Calculations on HfTiSi2 (space group P4/mmm) with PET-OMat-S (machine-learned potential) yield a V/N of 18.0 Å^3/atom.
With PET-OMAD-S (machine-learned potential), we obtain for K3OI (space group #221) (under 2 GPa) a V/N of 26.8 Å^3/atom. As measured, K3OI (Pm-3m) at ambient pressure has a volume of 29.49 Å³/atom (diffraction).
With rigid-ion Morse (force field), we obtain for ZrO2 (space group P42/nmc) (at 7.5 GPa) (remark: doubtful: this method may have relaxed the cell to another structure than the given one) a V/N of 10.8 Å^3/atom. In experiments on ZrO2 (P42/nmc) at ambient pressure, the volume is 11.16 Å³/atom (diffraction).
With PET-OMat-S (machine-learned potential), we obtain for TaNbN2 (space group P-6m2) a V/N of 11.0 Å^3/atom.
Calculations on InGa2P2As (space group #156) with PET-OMat-S (machine-learned potential) yield a V/N of 23.7 Å^3/atom.
With AM05, we obtain for HfZrBSi (space group #123) a V/N of 16.4 Å^3/atom.
With PET-OMAD-S (machine-learned potential), we obtain for GaAlSb2 (space group R-3m) a V/N of 23.2 Å^3/atom.
With SevenNet-l3i5 (machine-learned potential), we obtain for ThCr2Si2-type BaRu2As2 a V/N of 21.9 Å^3/atom.
With SevenNet-l3i5 (machine-learned potential), we obtain for InGa2N3 (space group #119) a V/N of 13.1 Å^3/atom.
Calculations on IrAgCu2 (space group #123) with MACE-MPA-0 (machine-learned potential) yield a V/N of 14.0 Å^3/atom.
Calculations on Co2ZrSi2 (space group #139) with DFT-LDA yield a V/N of 12.9 Å^3/atom.
Calculations on B2 CoAl (space group #221) (under uniaxial strain of +1% in the [001] direction) with optB88-vdW yield a V/N of 11.5 Å^3/atom.